Simulation summary

Within DFT-LDA, tetragonal NaH<sub>2</sub>N in P-42<sub>1</sub>m (-1.5% equibiaxial strain in (001)) is found to have an E<sub>strain</sub> of 0.991 meV atom⁻¹ and an average in-plane normal stress (+ tensile, − compressive) of -1.060 GPa.
Within DFT (PBEsol), K2AlGaTe4 in I-42m is found to have a lowest zone-centre optic mode frequency (negative when imaginary) of 60.15 1/cm.
orthorhombic AlB<sub>2</sub>N<sub>3</sub> in Imm2 (+2% equibiaxial strain in (010)) was studied in HSE06 hybrid DFT, where its calculated lowest direct bandgap equals 4.953 eV.
Within HSE06+D3(BJ), trigonal Sn<sub>3</sub>S<sub>5</sub>Se in P31m (+0.75% equibiaxial strain in (0001)) is found to have a calculated band gap of 1.94 eV.
A15 V<sub>3</sub>Au (-1.2% equibiaxial strain in (001)) was studied in r2SCAN+SOC, where its E<sub>strain</sub> equals 5.706 meV atom⁻¹ and its average in-plane normal stress (+ tensile, − compressive) equals -5.524 GPa.
trigonal GaAl<sub>3</sub>N<sub>3</sub>As in P3m1 (-1.6% equibiaxial strain in (0001)) was studied in r2SCAN meta-GGA, where its a equals 3.258 angstrom, its cell parameter along the c axis equals 11.22 angstrom, its mass per unit volume equals 4.309 g/cm^3, its average nearest-neighbor distance equals 1.968 angstrom, its shortest N nearest-neighbour distance equals 1.890 angstrom and its longest N bond length in the first coordination shell equals 1.979 angstrom.
monoclinic Ca<sub>3</sub>YSc<sub>2</sub>Pt<sub>6</sub> in C2 was studied in DFT (PBEsol), where its polycrystalline longitudinal sound velocity equals 3.603 km/s, its polycrystalline transverse sound velocity equals 1.758 km/s and its Debye temperature Θ<sub>D</sub> from the average sound velocity equals 214.8 K.
Within HISS+SOC, hexagonal BaHOBr in P6<sub>3</sub>mc is found to have a calculated band gap of 6.25 eV.
Within HISS, rhombohedral Sc<sub>3</sub>As<sub>2</sub> in R-3m is found to have a lowest zone-centre optic mode frequency (negative when imaginary) of 103.4 1/cm.
Within HSE06 hybrid DFT, rhombohedral perovskite LaCuO<sub>3</sub> is found to have a V/N of 11.4 A^3/atom. Measurements on it find a volume of 11.54 Å³/atom (diffraction).
Rb3Cr3Se5S in Cm was studied in r2SCAN meta-GGA, where its V/N equals 24.3 A^3/atom.
rhombohedral B<sub>2</sub>PSb in R3m was studied in DFT (PBEsol), where its V/N equals 14.6 A^3/atom.